DFT results

r2SCAN meta-GGA gives YScAlN3 (P3m1) (remark: without LO-TO splitting) a highest optical phonon frequency at Γ of 681 cm⁻¹.

GGA-PBEsol gives CaHg2 (Imma) (remark: without LO-TO splitting) a highest optical phonon frequency at Γ of 205 cm⁻¹.

HSE06 hybrid DFT predicts that Cu₂HfRb₂S₄ (C222) (under uniaxial strain of +1.5% in the [001] direction) (remark: without LO-TO splitting) has a highest optical phonon frequency at Γ of 389 cm⁻¹.

r2SCAN meta-GGA gives Ag₂CdGeS₂Te₂ (Fmm2) (remark: without LO-TO splitting) a highest optical phonon frequency at Γ of 322 cm⁻¹.

GGA-PBEsol predicts that CGeZr₂ (R3m) (at the lattice parameters of Ti₂GeC) (remark: without LO-TO splitting) has a highest optical phonon frequency at Γ of 713 cm⁻¹.

GGA-PBEsol gives scheelite NbO₄Y (remark: without LO-TO splitting) a highest optical phonon frequency at Γ of 786 cm⁻¹. Experimentally, NbO4Y (M fergusonite (monoclinic), C2/c) has a highest zone-centre phonon of 832 cm⁻¹ (Raman-active modes only, Raman spectroscopy).

r2SCAN meta-GGA gives Cd₂Hg₂Se₃Te (Pm) (biaxially strained by +0.75% in the (100) plane) (remark: without LO-TO splitting) a highest optical phonon frequency at Γ of 181 cm⁻¹.

GGA-PBEsol predicts that HfHgI₆ (R-3) (remark: without LO-TO splitting) has a highest optical phonon frequency at Γ of 146 cm⁻¹.

PET-OMat-S (machine-learned potential) predicts that CoIrRhW (I-4m2) (remark: without LO-TO splitting) has a highest optical phonon frequency at Γ of 216 cm⁻¹.

r2SCAN meta-GGA gives Ni₄Pt (I4/m) (uniaxial [110] strain of -4.5%, laterally clamped) (remark: without LO-TO splitting) a highest optical phonon frequency at Γ of 299 cm⁻¹.

GGA-PBEsol predicts that Cu₂HfRh₄Zr₅ (I4mm) (biaxially strained by +1.5% in the (110) plane) (remark: without LO-TO splitting) has a highest optical phonon frequency at Γ of 209 cm⁻¹.

vdW-DF-cx gives HfTiMnAu (P4mm) (remark: without LO-TO splitting) a highest optical phonon frequency at Γ of 297 cm⁻¹.

r2SCAN meta-GGA predicts that Rh₂SnY (I4/mmm) (remark: doubtful: differences from other cells or methods may come from unequal k-meshes, smearings or other settings; without LO-TO splitting) has a highest optical phonon frequency at Γ of 211 cm⁻¹.

r2SCAN meta-GGA predicts that MnPt₅ (Cmmm) (remark: without LO-TO splitting) has a highest optical phonon frequency at Γ of 215 cm⁻¹.

HSE06 hybrid DFT predicts that Rb4Li2BiSb (Amm2) (+3% uniaxial strain along [001]) (remark: without LO-TO splitting) has a highest optical phonon frequency at Γ of 414 cm⁻¹.

Stillinger-Weber (force field) predicts that CdSeTeZn (I2₁2₁2₁) (at 6 GPa) (remark: without LO-TO splitting) has a highest optical phonon frequency at Γ of 324 cm⁻¹.

PET-OMat-S (machine-learned potential) predicts that Al₆As₃NP₂ (P3m1) (remark: without LO-TO splitting) has a highest optical phonon frequency at Γ of 683 cm⁻¹.

EAM (force field) predicts that FeAl (Pm-3m) (remark: without LO-TO splitting) has a highest optical phonon frequency at Γ of 268 cm⁻¹.

GGA-PBEsol predicts that Cu₂Ir₃La (P6/mmm) (remark: without LO-TO splitting) has a highest optical phonon frequency at Γ of 293 cm⁻¹.

PET-MAD-S 1.6 (machine-learned potential) predicts that alpha-GaN (biaxially strained by +3% in the (10-10) plane) (remark: without LO-TO splitting) has a highest optical phonon frequency at Γ of 631 cm⁻¹. In experiments on unstrained GaN (P63mc), the highest zone-centre phonon is 692 cm⁻¹ (300 K, inelastic x-ray scattering).

PET-MAD-S 1.6 (machine-learned potential) predicts that O₃RaTi (Pm-3m) (remark: without LO-TO splitting) has a highest optical phonon frequency at Γ of 414 cm⁻¹.

r2SCAN+D3(BJ) gives PNO2F6 (C2/m) (at 2 GPa) (remark: without LO-TO splitting) a highest optical phonon frequency at Γ of 2447 cm⁻¹.

GGA-PBEsol gives AsGa₄N₂P (P-42m) (remark: without LO-TO splitting) a highest optical phonon frequency at Γ of 474 cm⁻¹.

r2SCAN meta-GGA gives Au₄BrClRb₆ (I4/mmm) (remark: without LO-TO splitting) a highest optical phonon frequency at Γ of 113 cm⁻¹.

r2SCAN meta-GGA gives MnNb₄ (I4/m) (remark: without LO-TO splitting) a highest optical phonon frequency at Γ of 254 cm⁻¹.

MACE-MPA-0 (machine-learned potential) gives BSb₂Ti₆ (P-62m) (remark: without LO-TO splitting) a highest optical phonon frequency at Γ of 396 cm⁻¹.

r2SCAN meta-GGA predicts that F₂HK (P6₃/mmc) (remark: without LO-TO splitting) has a highest optical phonon frequency at Γ of 1936 cm⁻¹. As measured, F2HK (I4/mcm) has a highest zone-centre phonon of 1450 cm⁻¹ (infrared absorption between 90 and 293 K).

r2SCAN meta-GGA gives Al₂SSe₂ (Cc) (remark: without LO-TO splitting) a highest optical phonon frequency at Γ of 491 cm⁻¹.

rev-vdW-DF2 predicts that AlAuNb (P-6m2) (remark: without LO-TO splitting) has a highest optical phonon frequency at Γ of 338 cm⁻¹.

GGA-PBEsol predicts that Mn₂OSe (P3m1) (at 1 GPa) (remark: without LO-TO splitting) has a highest optical phonon frequency at Γ of 606 cm⁻¹.

PET-OMAD-S (machine-learned potential) predicts that CdAs2 (I4122) (remark: without LO-TO splitting) has a highest optical phonon frequency at Γ of 246 cm⁻¹.

PET-OMat-S (machine-learned potential) gives Cu₂LiS₄Sb (I-4) (remark: without LO-TO splitting) a highest optical phonon frequency at Γ of 381 cm⁻¹.